DFT results

Cr5Ta3N4 [No. 99] | r²SCAN | atomic volume 11.0 Å3/atom
Mn3SeI7 [P3m1] | r2SCAN+U+rVV10 | atomic volume 32.1 Å3/atom
Er5(BO3)2F9 [No. 15] | r²SCAN | atomic volume 11.0 Å3/atom
Ba3VBS7 [Pnma] | r2SCAN+rVV10 | atomic volume 25.8 Å3/atom
CaRuRhC2 [No. 119] | r²SCAN | atomic volume 14.0 Å3/atom
Mg5In6Al [No. 71] | r²SCAN | atomic volume 22.4 Å3/atom
BaSrPt4Sn2 [No. 187] | r²SCAN | atomic volume 24.9 Å3/atom
KAuBr4 [No. 14] | r2SCAN+rVV10 | atomic volume 31.2 Å3/atom; vs expt.: volume 31.79 Å³/atom (293 K, diffraction)
Li4PbCrO6 [No. 5] | r²SCAN | atomic volume 9.8 Å3/atom
Pm6ReO12 [No. 148] | r²SCAN | atomic volume 14.8 Å3/atom
Tl2HgPtBr6 [Fm-3m] | r2SCAN+rVV10 | atomic volume 30.7 Å3/atom
Mn2AsTe [No. 187] | r²SCAN | atomic volume 20.9 Å3/atom
LiCaNpO5 [No. 15] | r²SCAN | atomic volume 13.9 Å3/atom
Sc2FeNiGa4 [Amm2] | r²SCAN | atomic volume 15.7 Å3/atom
KCuTeSe3 [P21/m] | r2SCAN+rVV10 | atomic volume 26.6 Å3/atom
CePuIr2P2 [No. 164] | r²SCAN | atomic volume 19.1 Å3/atom